Task: estimate the PET-MAD-S 1.6 (machine-learned potential) result for BaZrSe3 (I4/mcm, tetragonal).
Answer: volume 28 Å³/atom

Q: What does PET-OMat-S (machine-learned potential) give for Cs2TlCl5 (I4mm, tetragonal) (+0.75% uniaxial strain along [110])?
A: The volume is 40 Å³/atom.
When unstrained Cs2TlCl5 (Pnma) is measured, the volume is 32.49 Å³/atom (diffraction).

Task: estimate the PET-OMat-S (machine-learned potential) result for HfTaMn2 (Fm-3m, cubic).
Answer: volume 15 Å³/atom

Task: estimate the r²SCAN result for Ni3Cu2Al (C2/m).
Answer: volume 11 Å³/atom

Q: What does N12 give for Ti4N3 (I4/mmm)?
A: The volume is 10 Å³/atom.

Task: estimate the GGA-PBEsol result for TiSe (Pnma, orthorhombic) (-1.2% biaxial strain in the (001) plane).
Answer: volume 17 Å³/atom
Measurements on unstrained TiSe (Pnma) find a volume of 17.56 Å³/atom (diffraction).

Task: estimate the GGA-PBEsol result for BiP (R-3m) (at 0.5 GPa).
Answer: volume 25 Å³/atom

Task: estimate the r²SCAN+D3(BJ) result for Cd2FeO3Cl (P4/nmm).
Answer: volume 14 Å³/atom